DFT results

Q: What does PET-OMat-S (machine-learned potential) give for Li2MgSnSe4 (P2/m)?
A: The lowest ω_opt(Γ) (< 0 if imaginary) is 56.33 cm-1.

Task: estimate the r²SCAN+D3(BJ) result for CdI2-type HfSe2 (uniaxial [0001] strain of -1%).
Answer: mean atomic volume 24.9 Å³ per atom

Q: What does SevenNet-0 (machine-learned potential) give for Mo3Rh2Pt (P4/mmm) (remark: without LO-TO splitting)?
A: The ω_max(Γ) is 207 cm-1.

Experiment gives Mo (Im-3m) a volume of 15.57 Å³/atom (diffraction).
Q: What does PBEsol give for Mo (Cccm)?
A: The mean atomic volume is 15.7 Å³ per atom.

Task: estimate the DD-PBE0 result for CsRbH2S2 (Pm).
Answer: calculated lowest direct bandgap 5.817 eV

Q: What does PBEsol give for Sc4PAsBiSb (P2/m)?
A: The density of states N(E) averaged over approximately E_F ± 0.2 eV is 0.269 states/eV per atom.

Q: What does WC give for ordered SnSe0.5S0.5 (Cm) (remark: doubtful: it includes the strain energy of another functional's geometry)?
A: The energy of mixing ΔE_mix (reference states: SnS and SnSe, both in space group I4/m) is 5.395 meV/atom.

Q: What does PBEsol give for YNiP (P63/mmc)?
A: The mean atomic volume is 16.4 Å³ per atom.

Q: What does HSE06 give for Na2HgSiSe4 (I-42m)?
A: The mass density is 5.020 g/cm3, the average nearest-neighbor distance ⟨d_NN⟩ is 2.557 angstrom, the a-axis lattice constant is 7.608 angstrom, the length of lattice vector c is 6.750 angstrom and the Na-site bond length averaged over the 14 nearest neighbours is 3.455 angstrom.

Q: What does PBEsol give for Cs2HgPo2 (C2/m)?
A: The calculated energy band gap is 0.77 eV.

Task: estimate the LDA result for SrBeSbH (P3m1) (uniaxial [0001] strain of +3%).
Answer: mean atomic volume 18.1 Å³ per atom

Q: What does PBEsol give for W4CuGa (I422)?
A: The mean atomic volume is 14.6 Å³ per atom.

Q: What does LAK give for V2Ir3Mg (P4/mmm)?
A: The formation enthalpy is -0.60 eV per atom.

Q: What does PET-MAD-S 1.6 (machine-learned potential) give for LiVOsGe (F-43m)?
A: The G_Hill is 71.34 GPa, the Young's modulus E in the Hill approximation is 188.6 GPa, the elastic stiffness constant C11 is 231.1 GPa, the elastic stiffness constant C12 is 148.8 GPa, the elastic stiffness constant C44 is 103.1 GPa and the isotropic Poisson ratio (VRH) is 0.322.

Task: estimate the GAM result for Pd2AgSb (Fm-3m).
Answer: elastic stiffness constant C44 68.00 GPa and isotropic Poisson ratio (VRH) 0.344

Task: estimate the GW (G₀W₀@r²SCAN) result for LiAlS2 (I-42d).
Answer: calculated energy band gap 5.39 eV

Q: What does r²SCAN+SOC give for MgPb3Se3Te (R3m) (at the lattice parameters of CdPb3Se3Te)?
A: The calculated lowest direct bandgap is 1.459 eV.

In the lab, MgO (Fm-3m) shows a thermal conductivity of 36 W/(m K) (approximate value) and a thermal conductivity of 52 W/(m K) (300 K, handbook value). In the lab, MgO (cubic, Fm-3m) shows a thermal conductivity of 36 W/(m K).
Q: What does PBEsol give for wurtzite MgO?
A: The mean κ_lat (T = 300 K) is 95.62 W m⁻¹ K⁻¹, the lattice contribution to the thermal conductivity normal to the c axis at 300 K is 86.41 W m⁻¹ K⁻¹, the c-axis lattice thermal conductivity at 300 K is 114.1 W m⁻¹ K⁻¹ and the average κ_L at 300 K (isotopically pure) is 105.0 W m⁻¹ K⁻¹.

Task: estimate the DD-PBE0 result for Al4BP5 (R3m).
Answer: calculated lowest direct bandgap 1.864 eV

Task: estimate the r2SCAN result for rhombohedral LaCrO3 (remark: not the ground state).
Answer: lowest ω_opt(Γ) (< 0 if imaginary) 49.36 cm-1

Task: estimate the PET-MAD-S 1.6 (machine-learned potential) result for CaZnPH (R-3m) (remark: without LO-TO splitting).
Answer: ω_max(Γ) 1241 cm-1

Q: What does PBEsol give for ordered CdS0.5Se0.25Te0.25 (I-4)?
A: The lowest ω_opt(Γ) (< 0 if imaginary) is 42.40 cm-1.

Q: What does LDA give for LiHfIrSn (F-43m)?
A: The formation enthalpy is -0.79 eV per atom.

Task: estimate the PBEsol result for LiNa2CuO2 (I4/mmm).
Answer: mean atomic volume 13.9 Å³ per atom